{"compound": "PtHfO₄", "space_group": "#65", "method": "DFT (r2SCAN)", "volume [Å³ per atom]": 11.8}
{"compound": "YNbN2", "space_group": "R-3m", "method": "hybrid DFT (HSE06)", "calculated band gap [eV]": 0.00}
{"compound": "Ag₂AuGe₂Si₃P₆", "space_group": "#8", "system": "(131̄) surface", "method": "DFT (r2SCAN)", "remark": "may be polar", "surface energy [J/m²]": 1.00}
{"compound": "Ca₆CBi₂", "space_group": "#123", "system": "(100) surface", "method": "DFT (r2SCAN)", "remark": "may be polar", "surface energy [J/m²]": 0.75}
{"compound": "CaV₃O₈", "space_group": "#11", "method": "r2SCAN+U", "shear modulus [GPa]": 46, "Young's modulus [GPa]": 110}
{"compound": "Tc₅Si₃", "space_group": "#193", "method": "DFT (r2SCAN)", "calculated band gap [eV]": 0.00}
{"compound": "Mo₃Te₃I", "space_group": "#148", "method": "DFT (r2SCAN)", "bulk modulus [GPa]": 37}
{"compound": "Cu₂AsPS₂", "space_group": "#144", "system": "(101̄0) surface", "method": "DFT (r2SCAN)", "surface energy [J/m²]": 0.45}
{"compound": "Y₂Au₆In", "space_group": "#139", "system": "(114) surface", "method": "DFT (r2SCAN)", "work function [eV]": 4.05}
{"compound": "ZnHf₄S₈", "space_group": "#216", "method": "r2SCAN+rVV10", "bulk modulus [GPa]": 72}
{"compound": "K₄Ga₃AlO₈", "space_group": "#29", "method": "DFT (r2SCAN)", "formation energy [eV per atom]": -2.23}
{"compound": "Ti₂TcRu", "space_group": "#225", "system": "spin-orbit: if heavy", "method": "isotropic Eliashberg theory in r2SCAN", "superconducting temperature by isotropic Eliashberg theory in r2SCAN, with any correction for spin-orbit coupling [K]": 0.0}
{"compound": "CdGaSbTe", "space_group": "#160", "method": "DFT (r2SCAN)", "formation energy [eV per atom]": -0.36}
{"compound": "BiAs", "space_group": "#225", "method": "r2SCAN+rVV10", "formation energy [eV per atom]": 0.01}
{"compound": "Ni₃PtZn₄", "space_group": "#123", "method": "DFT (r2SCAN)", "calculated band gap [eV]": 0.00}
{"compound": "AuScS₂", "space_group": "#166", "method": "hybrid DFT (HSE06)", "calculated least direct gap [eV]": 3.00, "calculated band gap with spin-orbit coupling [eV]": 1.93}
{"compound": "TaW", "space_group": "#227", "method": "DFT (r2SCAN)", "spin polarisation of the current, negative for the minority spin [%]": 0.00, "lowest plasma frequency of any direction [eV]": 7.86, "highest plasma frequency of any direction [eV]": 7.86, "resistivity times mean free path [10⁻¹⁶ Ω m²]": 6.4, "resistivity times mean free path, along the best axis [10⁻¹⁶ Ω m²]": 6.4, "resistivity times mean free path, along the worst axis [10⁻¹⁶ Ω m²]": 6.4}
{"compound": "ZrSeS₂", "space_group": "#11", "method": "r2SCAN+rVV10", "density [g/cm³]": 4.37, "energy above competing phases [meV/atom]": 54, "cohesive energy [eV/atom]": 5.04}
{"compound": "Al₃SiP₂ON₇", "space_group": "#6", "method": "DFT (r2SCAN)", "volume [Å³ per atom]": 10.8}
{"compound": "zinc-blende CoN", "method": "DFT (r2SCAN)", "largest atomic moment [μB]": 1.12, "magnetisation [T]": 0.00, "size of the spin polarisation at Fermi level [%]": 0.00, "lead of parallel spins over the best other order [meV per magnetic atom]": -37}
{"compound": "tetragonal LiYF₄", "method": "DFT (r2SCAN)", "net magnetic moment [μB per atom]": 0.00}
{"compound": "orthorhombic ZnTa₂O₆", "method": "r2SCANh", "calculated band gap [eV]": 5.23, "observed": "band gap 4.36 eV"}
{"compound": "anti-rutile Ti₂N", "method": "DFT-PBEsol", "formation energy [eV per atom]": -1.46, "observed": "formation enthalpy -397.4 kJ/mol (handbook value quoted as experimental)"}
{"compound": "Hf₂TiNb₃O₉N₃", "space_group": "#4", "system": "gap: HSE06, wavelength: 589, thickness: 500", "method": "DFT (r2SCAN)", "calculated Kane energy of the transition across the least direct gap [eV]": 0.38}